monoclinic IrCoNi$_2$Al$_4$ (Cm) by r2SCAN meta-GGA => V/N 12.2 Å³ per atom
trigonal Ca$_2$H$_3$Br (P$\bar{3}$m1), -0.8% [0001] uniaxial strain by DFT-LDA => V/N 13.7 Å³ per atom
A15 niobium-germanium, under biaxial strain of -1.5% in the (111) plane by r2SCAN meta-GGA => V/N 16.8 Å³ per atom [experiment: unstrained Nb3Ge (Pm-3n): volume 17.25 Å³/atom (diffraction)]
orthorhombic cadmium diphosphide, at p = 4 GPa by MACE-MPA-0 (machine-learned potential) => V/N 22.3 Å³ per atom [experiment: CdP2 (Pna21) at ambient pressure: volume 23.07 Å³/atom (diffraction)]
orthorhombic C (carbon) (Cmcm) by LCBOP (force field) => V/N 6.2 Å³ per atom [experiment: C (Fd-3m): volume 5.67 Å³/atom (diffraction)]
TiMoRu2 (P4/mmm), +0.8% biaxial strain in the (100) plane by GGA-PBEsol => V/N 14.4 Å³ per atom
tetragonal ordered Hf$_{0.5}$Ti$_{1.5}$N (P4mm) by GGA-PBEsol => V/N 12.8 Å³ per atom
orthorhombic CuAuAgIn (Pmm2) by SevenNet-0 (machine-learned potential) => V/N 17.5 Å³ per atom
Ta2SnS4Se2 (P3m1), +2.4% biaxial strain in the (0001) plane by rev-vdW-DF2 => V/N 22.2 Å³ per atom
ZrGe5As8 (I-4) by PET-MAD-S 1.6 (machine-learned potential) => V/N 22.6 Å³ per atom
orthorhombic ordered Cd$_{0.25}$Hg$_{0.75}$S (Amm2) by Stillinger-Weber (force field) => V/N 25.1 Å³ per atom
tetragonal Zr$_2$WAl (P4/mmm) by SCAN => V/N 18.9 Å³ per atom
Zr2TlN (P63/mmc) by SevenNet-0 (machine-learned potential) => V/N 18.1 Å³ per atom
HfZrAsP (P-6m2) by HISS => V/N 18.8 Å³ per atom
Rb2LiAsF6 (Fm-3m) by r2SCAN+D3(BJ) => V/N 14.4 Å³ per atom
tetragonal Au$_4$Ni (I4/mmm) by r2SCAN meta-GGA => V/N 16.1 Å³ per atom